Calculations on tetragonal Ti-Fe-Ga compound Ti3Fe4Ga (space group No. 123) ((001)-plane biaxial strain: +4.5%) with r²SCAN yield a density of states within about 0.2 eV of the Fermi level of 0.566 states/eV per atom, an energy relative to the unstrained cell of 60.69 meV/atom and a mean in-plane stress, positive in tension of 16.77 GPa. Calculations on triclinic MgBi4O8 (magnesium bismuth oxide) (space group No. 2) with HSE yield an onset of strong absorption (10 per μm) of 2.590 eV, a reflectance at 589 nm of 18.99 %, a refractive index at 589 nm of 2.544, an extinction coefficient at 589 nm of 0.036, a refractive index at 193 nm of 2.400 and an extinction coefficient at 193 nm of 1.250. With GGA-PBEsol, we obtain for TaRuFeIn (space group F-43m) a lowest optical phonon at the zone centre (negative if imaginary) of 151.2 cm⁻¹. With r2SCAN+D3(BJ), we obtain for C4H5N3O2 (space group P1) (+2% uniaxial strain along [010]) a volume of 9.4 Å³/atom. When unstrained C4H5N3O2 (P1) is measured, the volume is 9.69 Å³/atom (105 K, diffraction). Calculations on HfMn3Li8 (space group P3m1) with r²SCAN (remark: not the ground state) yield a density of states within about 0.4 eV of the Fermi level of 0.606 states/eV per atom, a spin polarisation near the Fermi level of -32.78 % and a largest spin moment on one atom of 4.354 μB. With HSE06+D3, we obtain for trigonal Se (space group P3121) (+2.25% shear strain between [0001] and [1-100]) a mean distance to the nearest neighbour of 2.349 Å, a shortest distance from Se to its first shell of neighbours of 2.349 Å and a longest distance from Se to its first shell of neighbours of 2.349 Å. With DFT-LDA, we obtain for orthorhombic BaSrAg2AsSb (space group No. 44) a density of states within about 0.4 eV of the Fermi level of 0.095 states/eV per atom. With r2SCAN+D3(BJ)-ATM+SOC, we obtain for rhombohedral LaYSbBi (space group No. 160) (+1% [11-20] uniaxial strain) a density of states within about 0.2 eV of the Fermi level of 0.135 states/eV per atom. With SevenNet-0 (machine-learned potential), we obtain for orthorhombic Ti-Mo-Ni-Pt compound TiMo5NiPt (space group No. 25) a formation energy of -0.28 eV/atom. With r²SCAN, we obtain for orthorhombic Mn-Pt-Cu-Ag compound Mn4Pt2CuAg (space group No. 21) ((001)-plane biaxial strain: +3%) a theoretical band gap of 0.00 eV. With HSE, we obtain for orthorhombic In3Ga2P2As3 (space group No. 44) ((010)-plane biaxial strain: -3.6%) a theoretical band gap of 1.01 eV. Calculations on orthorhombic In3BP4 (space group No. 44) ((001)-plane biaxial strain: -2.4%) with GGA-PBEsol yield a volume of 21.9 Å³/atom.